DFT results

DFT (LDA) run on Ag7In3 (P3m1) finished: calculated band gap = 0.00 eV
PBE+D3 run on B4NAs3 (Pmm2) finished: calculated band gap = 0.19 eV
GW (G₀W₀@PBEsol) run on NbNO (I4_1md), 4 GPa finished: calculated band gap = 1.86 eV [measured: NbNO (P21/c): optical gap = 2.1 eV (at an unstated temperature, on a film)]
revPBE+D3(BJ) run on PbCdSSe (R3m), 4 GPa finished: calculated band gap = 0.52 eV